Compound; Space group; lab value; Theory; Result
tetragonal Ag2 Cd1 S4 Si1; I-4; Ag2 Cd1 S4 Si1 (Pmn21): band gap = 2.56 eV (powder, diffuse reflectance); hybrid DFT (HSE06); "calculated least direct gap 2.68 eV; calculated band gap with spin-orbit coupling 2.36 eV"
monoclinic La4 O9 Y2; C2/m; -; hybrid DFT (HSE06); calculated least direct gap 5.48 eV